DFT results

At the HISS level, Fe$_4$Co$_3$NiB$_4$ [Amm2] (remark: doubtful: the cell isn't fully relaxed) shows a near-Fermi-level density of states (DOS, window half-width ≈ 0.4 eV) of 0.223 states/eV per atom, a spin polarisation in the vicinity of the Fermi level of -0.23 % and a maximum local spin moment of 3.133 Bohr magnetons.
According to DFT-PBEsol, Ag substituting for Ru in BaRuIn3 [R-3m] (1 in 7) has a near-Fermi-level density of states (DOS, window half-width ≈ 0.4 eV) of 0.509 states/eV per atom.
According to r2SCAN+SOC, La$_5$Ag$_2$Sb [I4/mcm] has a near-Fermi-level density of states (DOS, window half-width ≈ 0.4 eV) of 1.191 states/eV per atom.
At the HISS level, a neutral V$_{\mathrm{Mn}}$ center (next to 2 Fe, 4 Mn and 8 Ni) in Mn$_4$FeNi$_5$ [C2/m] (30 atoms/cell) shows a near-Fermi-level density of states (DOS, window half-width ≈ 0.4 eV) of 0.107 states/eV per atom, a spin polarisation in the vicinity of the Fermi level of 96.23 %, a net spin magnetisation per cell of 69 Bohr magnetons and a maximum local spin moment of 4.111 Bohr magnetons.
According to DFT-r2SCAN, LaZr7Si4 [Immm] (close pair) has a near-Fermi-level density of states (DOS, window half-width ≈ 0.4 eV) of 0.707 states/eV per atom and an E$_{int}$ of the pair (< 0 for attraction) of -0.225 eV.
At the DFT-r2SCAN level, hexagonal Ni$_3$N shows a near-Fermi-level density of states (DOS, window half-width ≈ 0.4 eV) of 0.657 states/eV per atom.
According to SOGGA, a La$_{\mathrm{Y}}$ center (3-fold site) in Y$_5$Ir$_2$Ga [Fmmm] (sublattice concentration 1/20) has a near-Fermi-level density of states (DOS, window half-width ≈ 0.4 eV) of 0.953 states/eV per atom.
According to DFT-HSE06, a Sc$_{\mathrm{Y}}$ center in LaY$_2$In$_9$ [P4/mmm] (sublattice concentration 1/4) has a near-Fermi-level density of states (DOS, window half-width ≈ 0.4 eV) of 0.378 states/eV per atom.
According to MS0, a Ni$_{\mathrm{Co}}$ center in Fe$_2$Co [P$\bar{6}$m2] (Ni doping level: 12.5%) (remark: doubtful: the cells may be in different spin or electronic states, so their differences needn't come from the stated change) has a near-Fermi-level density of states (DOS, window half-width ≈ 0.4 eV) of 1.048 states/eV per atom and a net spin magnetisation per cell of 52.28 Bohr magnetons.
According to BEEF-vdW, a Ga$_{\mathrm{Zn}}$ center in La$_6$CoZn$_2$ [P$\bar{6}$2m] (sublattice concentration 1/6) has a near-Fermi-level density of states (DOS, window half-width ≈ 0.4 eV) of 1.307 states/eV per atom.
According to DFT-r2SCAN, a Si$_{\mathrm{Al}}$ center (site 1 of 3) in orthorhombic MnAl$_6$ (sublattice concentration 1/36) has a near-Fermi-level density of states (DOS, window half-width ≈ 0.4 eV) of 0.297 states/eV per atom.
According to DFT-HSE06, a neutral Nb$_{\mathrm{Rh}}$ center in Nb$_6$RhAu [Pm$\bar{3}$] (32 atoms/cell) has a near-Fermi-level density of states (DOS, window half-width ≈ 0.4 eV) of 0.666 states/eV per atom.
According to r2SCAN+rVV10, a neutral V$_{\mathrm{Sc}}$ center (next to 2 Co and 6 Ru) in Sc$_6$Ru$_5$Co [Immm] (24 atoms/cell) has a near-Fermi-level density of states (DOS, window half-width ≈ 0.4 eV) of 0.888 states/eV per atom.
At the r2SCAN+SOC level, Li substituting for Ga (8-fold site) in CaRhGa3 [I4mm] (1 in 15) shows a near-Fermi-level density of states (DOS, window half-width ≈ 0.4 eV) of 0.463 states/eV per atom.
At the BEEF-vdW level, a Br$_{\mathrm{Po}}$ center in Ra$_2$CuPoO$_6$ [Fm$\bar{3}$m] (sublattice concentration 1/4) shows a near-Fermi-level density of states (DOS, window half-width ≈ 0.4 eV) of 0.420 states/eV per atom.
According to TASK, a Zr$_{\mathrm{Al}}$ center in purple plague (AuAl$_2$) [Fm$\bar{3}$m] (sublattice concentration 1/32) (remark: doubtful) has a near-Fermi-level density of states (DOS, window half-width ≈ 0.4 eV) of 0.291 states/eV per atom.
At the DFT-PBEsol level, an Al$_{\mathrm{Sn}}$ center (next to 2 Ag, 6 Cu and 4 Ni) in Ni$_4$AgCu$_4$Sn$_3$ [Cm] (sublattice concentration 1/9) shows a near-Fermi-level density of states (DOS, window half-width ≈ 0.4 eV) of 0.497 states/eV per atom.
According to OFR2, Au substituting for Ni in HfPtNi4 [F-43m] (1 in 16) has a near-Fermi-level density of states (DOS, window half-width ≈ 0.4 eV) of 1.046 states/eV per atom.
According to DFT-PBEsol, a Ge$_{\mathrm{C}}$ center (next to 1 Nb and 3 Ta) in Ta$_2$NbSiC$_4$ [P3m1] (sublattice concentration 1/16) has a near-Fermi-level density of states (DOS, window half-width ≈ 0.4 eV) of 0.351 states/eV per atom.
According to r2SCAN+D3(BJ), Zr$_3$Te$_2$ [I4/mmm] has a near-Fermi-level density of states (DOS, window half-width ≈ 0.4 eV) of 0.605 states/eV per atom.
According to DFT-r2SCAN, a neutral Bi vacancy in BaPd4Bi2 [P42/mnm] (28-atom cell) has a near-Fermi-level density of states (DOS, window half-width ≈ 0.4 eV) of 0.538 states/eV per atom.
At the optB88-vdW level, MnWO4 (manganese tungstate) [#2] shows a near-Fermi-level density of states (DOS, window half-width ≈ 0.4 eV) of 0.295 states/eV per atom and a maximum local spin moment of 4.008 Bohr magnetons. In the lab, MnWO4 (P2/c) shows an ordered moment of 4.6 μB (for Mn, at a low temperature, by neutron powder diffraction, on a polycrystal).
According to vdW-DF2, a S$_{\mathrm{N}}$ center in Sc$_3$AlN$_2$ [P6$_3$/mmc] (sublattice concentration 1/16) has a near-Fermi-level density of states (DOS, window half-width ≈ 0.4 eV) of 0.368 states/eV per atom.
At the DFT-PBEsol level, ScGe [Pnma] shows a near-Fermi-level density of states (DOS, window half-width ≈ 0.4 eV) of 0.496 states/eV per atom.
At the DFT (LDA) level, Zr$_3$N$_2$ [R$\bar{3}$c] shows a near-Fermi-level density of states (DOS, window half-width ≈ 0.4 eV) of 0.499 states/eV per atom.
According to DFT-PBEsol, a neutral Mo$_{\mathrm{Ni}}$ center in MoCo$_2$Ni [I4/mmm] (32 atoms/cell) has a near-Fermi-level density of states (DOS, window half-width ≈ 0.4 eV) of 1.101 states/eV per atom.
According to HSE12s, a Ta$_{\mathrm{Mo}}$ center (8-fold site) in Nb$_3$WMo$_4$ [P4/mmm] (Ta doping level: 25%) has a near-Fermi-level density of states (DOS, window half-width ≈ 0.4 eV) of 0.627 states/eV per atom.
According to DFT-PBEsol, an Au$_{\mathrm{Cu}}$ center in Ni$_4$Cu$_4$Zn [I4/mmm] (sublattice concentration 1/12) has a near-Fermi-level density of states (DOS, window half-width ≈ 0.4 eV) of 1.020 states/eV per atom.
According to DFT-HSE06, a neutral Zn$_{\mathrm{Ga}}$ center (10-fold site) in Zn$_7$Ga$_3$ [P$\bar{1}$] (30 atoms/cell) has a near-Fermi-level density of states (DOS, window half-width ≈ 0.4 eV) of 0.220 states/eV per atom.
At the mBEEF level, Pt$_2$Ag [P2$_1$/m] shows a near-Fermi-level density of states (DOS, window half-width ≈ 0.4 eV) of 0.959 states/eV per atom.
At the mBEEF level, a Hf$_{\mathrm{Zr}}$ center in Ba$_2$ZrRhO$_6$ [Fm$\bar{3}$m] (sublattice concentration 1/4) shows a near-Fermi-level density of states (DOS, window half-width ≈ 0.4 eV) of 0.385 states/eV per atom, a spin polarisation in the vicinity of the Fermi level of -51.85 %, a net spin magnetisation per cell of 3.998 Bohr magnetons and a maximum local spin moment of 0.563 Bohr magnetons.
According to DFT-PBEsol, a neutral Cu-on-Au antisite (10-fold site) in CaAu10Cu2 [P-1] (26-atom cell) has a near-Fermi-level density of states (DOS, window half-width ≈ 0.4 eV) of 0.283 states/eV per atom.